trigonal HfPtS2Se2 (P3m1, no. 156), neutral F_i defect, 24-atom cell by HLE17 => calculated widest DOS gap near the Fermi level EF 1.063 eV, calculated E_LUMO − E_HOMO 0.000 eV
monoclinic zinc molybdate, (110) facet, 3.6 Å film by PBEsol => CBM depth below vacuum 4.4 eV
trigonal Cs2SrMnBr6 (P-3m1, no. 164), (10-10) facet, 6.7 Å film by SOGGA (remark: doubtful: it includes the strain energy of another functional's geometry) => E_surf 0.1 J m⁻²
rhombohedral Sc4RhPd2Ag (R-3m, no. 166), (10-10) facet, 4.0 Å film by PBEsol => E_surf 1.5 J m⁻²
tetragonal AgAlSe2 (silver aluminum diselenide) (P-4m2, no. 115), Sn_Al defect, 1 in 8 by PBEsol (remark: doubtful: the moment doesn't fit the electron count, so bands are partly filled on this k-mesh) => net spin magnetic moment per cell 0.779 Bohr magnetons, highest spin moment of any atom 0.115 Bohr magnetons
Zn4HfSn3O12 (P-1) by LAK (remark: doubtful) => hole effective mass (harmonic mean over directions) 2.602 m₀
tetragonal AgAlO2 (silver aluminum oxide) (I-42d, no. 122), (110) facet, 10.5 Å film by r2SCAN+D3(BJ) (remark: doubtful: it includes the strain energy of another functional's geometry) => E_surf 1.7 J m⁻²
tetragonal Ba3SrCa2Tc2O12 (P-4, no. 81) by HSE12s+SOC (remark: doubtful: the run may have ended in a false, metastable or unconverged electronic or spin state) => calculated bandgap 0.0 eV
trigonal V4In2CN (P-3m1, no. 164) by LDA => average DOS within approximately ±0.4 eV of the Fermi level 0.786 states/eV per atom
Cu2CdGeSe4 (Pmn21), (110) surface, 10.4 Å film by SOGGA => calculated Eg (direct) 0.696 eV; vs lab value: bulk Cu2CdGeSe4 (Pmn21): band gap = 1.27 eV (powder, external quantum efficiency edge)
trigonal Ga3Al2SbN3As3 (P31m, no. 157), (10-10) facet, 10.3 Å film by r²SCAN => mean distance to the closest neighbouring atom 2.080 Å, vertical distance between the film's topmost and bottommost nuclei 10.55 Å, separation of the closest pair of atoms 1.816 Å
monoclinic Hf2Zr2N3 (C2/m, no. 12), (001) facet, 10.8 Å film by HSE12s+SOC => average DOS within approximately ±0.2 eV of the Fermi level 0.327 states/eV per atom
rhombohedral SrCaRuCuO6 (R3, no. 146) by SevenNet-l3i5 (machine-learned potential) => single-crystal elastic constant C11 142.3 GPa, single-crystal elastic constant C12 97.93 GPa, single-crystal elastic constant C13 40.10 GPa, single-crystal elastic constant C33 111.3 GPa, single-crystal elastic constant C44 -1.37 GPa, max. Γ phonon freq. (computed cell) 584.9 cm-1
monoclinic MgZn7SSe7 (Cm, no. 8), neutral V_Se defect (site 5 of 5), 32-atom cell by HSE06 => calculated widest DOS gap near the Fermi level EF 2.634 eV, calculated E_LUMO − E_HOMO 2.634 eV
Sc7Te (Cmcm), I substituting for Te, 1 in 4 by HSE06 => average DOS within approximately ±0.4 eV of the Fermi level 0.833 states/eV per atom
trigonal CoPt2Ni3 (P-3m1, no. 164), (10-10) facet, 6.8 Å film by LDA (remark: doubtful: it includes the strain energy of another functional's geometry) => E_surf 2.8 J m⁻²